First-principles data

Within SG4, Pb3Hg5S7Se (P3m1) is found to have a ΔH_f of -0.2 eV per atom. Fe5PtPd4 (Cmmm) was studied in EAM (force field), where its cell volume per atom equals 13 Å^3/atom. Rb3NbO4 (I-42m) was studied in SevenNet-l3i5 (machine-learned potential), where its ΔH_f equals -2.1 eV per atom. Within GGA-PBEsol, HfCrPd6 (P4/mmm) is found to have a net magnetization of 0.3 Bohr magnetons per atom. Within evGW0@r2SCAN, vacancy-ordered double perovskite cesium chloroplatinate (Fm-3m) (uniaxially strained by +1.6% along [110], zero transverse strain) is found to have a calculated smallest valence-to-conduction band gap at the same k-point of 5.089 eV. Measurements on unstrained Cs2PtCl6 (Fm-3m) find an optical gap of 2.16 eV (powder). LiNbO3-type zinc metatitanate was studied in HSE, where its a-axis length equals 5.088 Å, its lattice parameter c equals 13.73 Å, its ρ equals 5.217 g cm⁻³, its mean nearest-neighbour distance equals 1.887 Å, its minimum first-shell distance around Zn equals 2.025 Å and its maximum distance from Zn to its first-shell neighbors equals 2.245 Å. Experiment gives it a = 5.095, c = 13.718 Å (powder X-ray diffraction). Experiment gives ZnTiO3 (R-3) a density of 5.16 g/cm³. Within r2SCAN+D3(BJ), Zr5SSe8Te (P3m1) is found to have a ρ of 5.367 g cm⁻³, a mean nearest-neighbour distance of 2.686 Å, an a-axis length of 3.790 Å, a lattice parameter c of 31.03 Å and an avg. NN distance at the Zr site (6 neighbors) of 2.698 Å. CoNi3 (P-6m2) (under biaxial strain of +1% in the (0001) plane) was studied in GGA-PBEsol, where its cell volume per atom equals 11 Å^3/atom.